Calculated properties

According to AM05, cubic PbCoFe2 [F-43m] has a magnetic moment of 1.41 μB/atom.
At the HSE12 level, tetragonal SnMnNa2Se4 [I-4] shows a magnetic moment of 0.00 μB/atom.
At the DFT-HSE06 level, orthorhombic FeLiF4 [Cmmm] (ε_[100] = -0.8%, uniaxial) shows a magnetic moment of 0.00 μB/atom.
According to OFR2, LiFeZrSnO6 [R3] (remark: not the ground state; doubtful: the cell isn't fully relaxed) has a magnetic moment of 0.50 μB/atom.
According to r2SCAN+rVV10, Ni2Li [P-3m1] (remark: doubtful) has a magnetic moment of 0.38 μB/atom.
At the DFT-PBEsol level, VCrIr3Ni3 [P-6m2] (remark: doubtful: two programs disagree under PBEsol) shows a magnetic moment of 0.14 μB/atom.
According to vdW-DF, hexagonal GaAlCo3Sr [P63/mmc] has a magnetic moment of 0.34 μB/atom.
At the rVV10 level, orthorhombic FeCl4 [Cmmm] shows a magnetic moment of 0.00 μB/atom.
At the DFT-r2SCAN level, cubic CoMn [Pm-3m] (biaxially strained by +3.6% in the (110) plane, cell otherwise fixed) shows a magnetic moment of 2.04 μB/atom.
According to DFT-r2SCAN, orthorhombic FeMnB2 [Amm2] ((001) plane strained biaxially by +3%) has a magnetic moment of 1.14 μB/atom. In experiments on unstrained FeMnB2 (alloy, Pnma), the saturation moment per atom is 0.6816 μB (magnetometry).
According to DFT-HSE06, Li3CoO4 [Cmmm] (remark: not the ground state) has a magnetic moment of 0.25 μB/atom.
At the DFT-r2SCAN level, orthorhombic NiMn3Lu2Ge4 [C222] shows a magnetic moment of 1.09 μB/atom.
According to DFT-r2SCAN, orthorhombic Cu2Rb3CsO4 [Amm2] has a magnetic moment of 0.20 μB/atom.
At the DFT-PBEsol level, CoPdCu [Imm2] shows a magnetic moment of 0.71 μB/atom.
At the DFT (LDA) level, orthorhombic NiPtCoMn [Pmmm] ((001) plane strained biaxially by -0.75%) shows a magnetic moment of 1.27 μB/atom.
According to r2SCAN+rVV10, rhombohedral Ge2MoSiO6 [R3] has a magnetic moment of 0.20 μB/atom.
According to DFT-r2SCAN, orthorhombic Fe8SbAs2P [Imm2] has a magnetic moment of 1.82 μB/atom.
At the DFT-PBEsol level, tetragonal Ni2CoY3 [P4/mmm] shows a magnetic moment of 0.07 μB/atom.
According to DFT-PBEsol, HfNiZn2 [F-43m] (on the lattice of HfPdZn2) has a magnetic moment of 0.00 μB/atom.
At the PBEsol+SOC level, orthorhombic CoCa2O3 [Immm] shows a magnetic moment of 0.23 μB/atom.
According to rev-vdW-DF2+SOC, cubic Co2MnGe [Fm-3m] has a magnetic moment of 1.25 μB/atom. In the lab, it shows a saturation moment per atom of 1.232 μB.
At the DFT-HSE06 level, tetragonal Al2RuCo3 [P4mm] shows a magnetic moment of 1.03 μB/atom.
At the DFT (LDA) level, monoclinic GaFe5 [C2/m] (ε_[010] = +1.6%, uniaxial) shows a magnetic moment of 1.89 μB/atom.
According to r2SCAN+rVV10, tetragonal SnCo2Ti [I4/mmm] has a magnetic moment of 0.50 μB/atom. Experiment gives SnCo2Ti (Fm-3m) a net moment of 0.492 μB/atom (at 5 K, by SQUID magnetometry, on a polycrystal).